Computed values

HSE06 predicts that HfTiZr₂O₈ (P1̄, #2) (biaxial ε_∥ = +3%, (001) plane) has a computed band gap of 3.95 eV. HSE06@PBE gives CsKAgInCl₆ (P4₂/mmc, #131) a computed band gap of 2.22 eV. LAK predicts that NbTiAlC (P3̄m1, #164) has a computed band gap of 0.00 eV. GLLB-SC predicts that Sn2S3Se (P3m1) (at 1 GPa) has a computed band gap of 1.28 eV. When unstrained Bi2Te3 (trigonal, R-3m) is measured, the band gap is 0.13 eV. HSE06@PBE gives dibismuth tritelluride (R3̄m, #166) (biaxial ε_∥ = +2.4%, (0001) plane) a computed band gap of 0.40 eV. HSE06@PBE gives TlInBi₂F₈ (Cm, #8) (uniaxial strain ∥ [100]: +0.5%) a computed band gap of 4.28 eV. In the lab, SiO2 (P3221) shows a band gap of 9.0 eV (quartz, approximate). HSE06@PBE gives alpha-quartz silicon(IV) oxide (P3₂21, #154) a computed band gap of 7.80 eV. PBE0@PBE predicts that Sn₄S₇Se (P3m1, #156) has a computed band gap of 2.04 eV. LDA predicts that NaAg₂PS₄ (I4̄2m, #121) (ε = -3.6% along [001], all other strain components zero) has a computed band gap of 1.54 eV. GGA-PBE predicts that Co₂Ag₂AlAs (P3m1, #156) (ε = +4.5% along [0001], all other strain components zero) has a computed band gap of 0.00 eV. r²SCAN predicts that SiIn (P6₃mc, #186) has a computed band gap of 0.00 eV. GGA-PBEsol gives ZrSn₃S₈ (R3̄m, #166) a computed band gap of 0.57 eV. PBE0@PBE gives InAl2As3 (P3m1) a computed band gap of 2.40 eV. GGA-PBE gives PbGe₂SiTe₅ (Cm, #8) (remark: doubtful: the gap is so narrow that the bands may be crossed or inverted) a computed band gap of 0.04 eV. In the lab, unstrained PbI2 (hexagonal, P-3m1) shows a band gap of 2.3 eV (300 K, direct). HSE06@PBE predicts that 2H-plumbous iodide (P3̄m1, #164) (biaxial ε_∥ = -3.6%, (0001) plane) has a computed band gap of 2.84 eV. In the lab, Ga0.75Al0.25As (alloy, F-43m) shows a band gap of 1.81 eV (film, 300 K, direct, reflectivity). GGA-PBEsol gives Ga3AlAs4 (I-42m) (+2% uniaxial strain along [100]) a computed band gap of 0.64 eV. GGA-PBE predicts that Hf₃ZrO₈ (C2/m, #12) (biaxial ε_∥ = -2%, (001) plane) has a computed band gap of 3.98 eV. PBE0 predicts that GeSi₅C₆ (P3m1, #156) (fixed PbSi₅C₆ cell) has a computed band gap of 3.39 eV. r²SCAN gives Fe₇Co (Im3̄m, #229) (biaxial ε_∥ = +2%, (001) plane) a computed band gap of 0.00 eV. rev-vdW-DF2 gives Re₂S₂SeTe (P3m1, #156) a computed band gap of 0.00 eV. GW (G₀W₀@PBEsol) predicts that In3AlN4 (P3m1) has a computed band gap of 0.77 eV. GGA-PBE predicts that Mg₂Hg₂Se₃Te (Cm, #8) has a computed band gap of 0.30 eV. optB88-vdW gives InAlSb₂ (Cm, #8) (biaxial ε_∥ = +0.75%, (010) plane) a computed band gap of 0.39 eV. In experiments on Ba2ZrTiO6 (alloy, Pm-3m), the band gap is 3.3 eV (diffuse reflectance). GGA-PBE gives Ba₂ZrTiO₆ (Amm2, #38) a computed band gap of 2.83 eV. WC predicts that GaAl3As3Bi (R3m) has a computed band gap of 0.00 eV. HSE06+D3(BJ) predicts that an isolated sheet of SnGeS₄ has a computed band gap of 1.83 eV. When unstrained BiI3 (rhombohedral R-3) is measured, the optical gap is 1.67 eV (single crystal). HSE06@PBE predicts that BiI3 (P-3) (+2.4% biaxial strain in the (0001) plane) has a computed band gap of 3.04 eV. LDA gives B₄N₃P (P6̄m2, #187) a computed band gap of 0.20 eV. GGA-PBEsol predicts that KBiF4 (Cmmm) (on the lattice of AgBiF4) has a computed band gap of 3.12 eV. PBE0@PBE gives CdZnSn₂O₆ (R3, #146) a computed band gap of 3.38 eV. LDA predicts that La2ScFeO6 (P4/mmm) (on the lattice of La2ScAlO6) has a computed band gap of 0.00 eV. LDA gives Sn₂Si₆C₇Ge (P3m1, #156) a computed band gap of 0.00 eV.